[AM05] orthorhombic CaZrO3 (calcium zirconium oxide) (Cmcm, No. 63): effective mass of electrons = 0.65 m0
[r²SCAN+rVV10] tetragonal Cu2Sn3ZnO6 (P4mm, No. 99): calculated density = 6.205 g/cm^3, mean nearest-neighbour (NN) spacing = 2.022 Å, unit-cell edge length a = 3.802 Å, c = 11.93 Å, ⟨d⟩ from the Cu site to its 4 NNs = 1.932 Å
[PET-MAD-S 1.6 (machine-learned potential)] Ru7Pt (Fmm2): ΔH_f = 0.0 eV/atom
[MS1] tetragonal MnPd5Si (P4/mmm, No. 123): net magnetization = 0.6 Bohr magnetons per atom
[PBEsol] orthorhombic CuNiSnSe4 (Imma, No. 74): electronic density of states near the Fermi level (within about 0.4 eV) = 0.415 states/eV per atom
[PBEsol] Ba3CoNb2O9 (P-3m1), +4.5% shear strain between [0001] and [11-20]: net magnetization = 0.2 Bohr magnetons per atom [observed: unstrained Ba3CoNb2O9 (P-3m1): saturation moment per atom = 0.14 μB (powder, in a saturating field, 0.64 K, high-field VSM)]
[PBEsol+D3(BJ)] cubic Ba4As2S (Fd-3m, No. 227): ΔH_f = -1.4 eV/atom
[r²SCAN+D3(BJ)] monoclinic HSbSe2 (C2/m, No. 12): average first-shell bond length around the Se site = 2.019 Å